HSE06 gives triclinic ZnMoO4 a calculated Eg^dir of 5.37 eV, a calculated energy gap including spin-orbit interaction of 5.31 eV, a mass per unit volume of 4.26 g/cm³ and an energy relative to competing phases of -23 meV per atom. Experiment gives it an optical gap of 3.96 eV (roughly, as the cut-off of a 2 mm thickness, at an unstated temperature, by optical transmission, on a single crystal) and a density of 4.34 g/cm³.
r²SCAN gives CaRh2Ge2 in I4/mmm a line resistivity at 8 nm linewidth and 300 K (square cross-section, r2SCAN with any spin-orbit coupling correction) of 22.5 micro-ohm cm, an electron transport relaxation time τtr at 300 K (Drude model, r2SCAN, incl. any SOC correction) of 19.6 fs, a phonon-limited resistivity at 77 K from the Ziman formula (r2SCAN, including any spin-orbit correction) of 1.99 micro-ohm cm, a plasma energy ħω_p calculated with r2SCAN, including any SOC shift of 4.35 eV, a phonon-limited TCR at 300 K (r2SCAN, including any SOC correction) of 0.364 % per K and a r2SCAN electrical resistivity anisotropy ratio (max/min, including any SOC correction) of 1.92.
HSE06 gives Cd1 P4 Si2 Zn1 in I-4 a net magnetization of 0.0 μB/atom.
HSE06 predicts that NaBC in P63/mmc has a mean atomic volume of 9 A^3/atom.